SbTeTh (space group P4/nmm), Y-on-Th substitution, 1 out of 8 by r²SCAN+D3(BJ)-ATM -> electronic DOS in a window of about ±0.4 eV centered on the Fermi energy 0.380 states/eV per atom
O₃Y₂ (space group Pccn) by MACE-MPA-0 (machine-learned potential) -> V/N 15.2 A^3/atom [lab value: O3Y2 (Ia-3): volume 14.87 Å³/atom (diffraction)]
AsBrPt (space group P3m1), 2D sheet, number of layers: 4 by PBE+D3(BJ) -> energy of cleavage 0.52 J/m^2
4H-NbSe₂ (space group P6̄m2), S-on-Se substitution (site 2 of 4), 1 out of 24 by PBE+D3(BJ) (remark: doubtful) -> electronic DOS in a window of about ±0.4 eV centered on the Fermi energy 0.707 states/eV per atom
Ge₆STe₅, 2D sheet by PBE -> enthalpy of formation -0.05 eV atom⁻¹
LaMnSi₂ (001) surface (space group Cmcm), 6.0 Å thick film by PBE -> mean nearest-neighbor separation 2.558 Å, extent of the slab's atomic coordinates along the surface normal 4.242 Å, minimum interatomic distance 2.346 Å
CsCl-type AlNi by PBE -> electronic DOS in a window of about ±0.4 eV centered on the Fermi energy 0.429 states/eV per atom
B₁₂Zr (001) surface (space group Fm3̄m), 3.7 Å thick film by LDA -> surface energy 4.11 J/m^2
ordered PbS₀.₈Te₀.₂ (112̄0) surface (space group R3̄m), 4.3 Å thick film by PBE -> mean nearest-neighbor separation 2.761 Å, extent of the slab's atomic coordinates along the surface normal 2.489 Å, minimum interatomic distance 2.720 Å
wurtzite CdSe by PET-OMAD-S (machine-learned potential) -> enthalpy of formation -0.57 eV atom⁻¹ [lab value: formation enthalpy -136 kJ/mol (hexagonal)]
La₆O₁₂TiV (space group P6̄2m) by r2SCAN -> magnetization M 0.12 μB per atom
NaPSr (101̄0) surface (space group P6̄2m), 20.0 Å thick film by PBE0@PBE -> calculated E_gap 1.87 eV
wurtzite ZnTe (space group P63mc), (10-10) surface, 11.3 Å film by RPBE+D3 (remark: doubtful: it includes the strain energy of another functional's geometry) -> surface energy 0.32 J/m^2 [lab value: ZnTe (F-43m): surface energy 0.56 J/m² ((110) face, fracture energy, fracture experiments)]
TiCu2Al (space group P4mm) by PBE -> electronic DOS in a window of about ±0.2 eV centered on the Fermi energy 0.646 states/eV per atom, mean magnitude of the group velocity on the Fermi surface 3.612 10⁵ m/s, G_Hill 41.28 GPa, Young's modulus (Voigt–Reuss–Hill average) 111.6 GPa, elastic tensor component C11 151.7 GPa, elastic tensor component C12 109.6 GPa
AgNa₂Sn (101̄0) surface (space group P6₃/mmc), 12.6 Å thick film by WC -> E_vac − EF 2.63 eV
CdMoO₆Te (space group P4̄2₁m) by HSE06@PBE -> calculated E_gap 4.52 eV [lab value: band gap 3.59 eV (tetragonal)]
ordered Ge₀.₅Si₀.₅O₂ (space group Cmmm), neutral Ge monovacancy, biaxially strained by +1.6% in the (001) plane (tetragonal {001}), cell of 24 atoms by PBEsol (remark: doubtful: the moment doesn't fit the electron count, so bands are partly filled on this k-mesh) -> total magnetic moment per cell 3.227 Bohr magnetons, maximum local spin moment 0.490 Bohr magnetons
ordered Sr₀.₅Ca₀.₅TiO₃ (100) surface (space group I4̄2m), 5.5 Å thick film by rigid-ion Morse (force field) -> surface energy 1.34 J/m^2
BeZn2S2Se (space group P3m1) by PW91 (remark: doubtful: it includes the strain energy of another functional's geometry) -> enthalpy of formation -0.80 eV atom⁻¹
AgAl6 (space group C2/m), neutral Al vacancy (next to 3 Ag and 9 Al), 28-atom cell by AM05 -> electronic DOS in a window of about ±0.4 eV centered on the Fermi energy 0.423 states/eV per atom
GaAl4As5 (space group I-4), (100) surface, 13.5 Å film by PBE+D3 -> E_vac − E_VBM 4.92 eV
ordered MgBr₁.₅Cl₀.₅, 2D sheet by r2SCAN -> E_vac − E_VBM 7.06 eV
MgHfB4 (space group Pmmm), neutral H interstitial, 24-atom cell, from the pure elements by r2SCAN -> formation energy 1.15 eV
As₂GeMg (010) surface (space group Pna2₁), 4.2 Å thick film by PET-OMat-S (machine-learned potential) -> surface energy 0.45 J/m^2
ordered InP₀.₃₇₅As₀.₂₅Sb₀.₃₇₅ (space group Pm) by r2SCAN -> enthalpy of formation -0.29 eV atom⁻¹
I₆PbSn (space group R3), 2D sheet, 1-layer by PBE+D3 -> energy of cleavage 0.19 J/m^2
GeSSe (space group P3m1), 2D sheet, number of layers: 2 by HSE03 -> electron affinity (EA) 5.86 eV
CoGeMn (112̄0) surface (space group P6₃/mmc), 4.0 Å thick film by PBEsol -> E_vac − EF 4.67 eV
hexagonal MoTe₂, 2D sheet, number of layers: 3 by rVV10 -> electron affinity (EA) 4.09 eV [lab value: MoTe2 (P63/mmc): electron affinity 4.14 eV (film, 5.6 nm, UPS valence edge combined with the Tauc gap)]
NbNiSi (space group P42/mmc), (101) surface, 6.6 Å film by AM05 -> electronic DOS in a window of about ±0.2 eV centered on the Fermi energy 1.048 states/eV per atom
K₂PPb₃ (space group R3̄m) by PET-OMat-S (machine-learned potential) (remark: doubtful: it relaxed to a cell whose proportions differ from the given one's by over 8%) -> enthalpy of formation -0.10 eV atom⁻¹
TiW (space group Cmmm), Mn-on-Ti substitution, 1 out of 16 by PBEsol -> electronic DOS in a window of about ±0.4 eV centered on the Fermi energy 1.161 states/eV per atom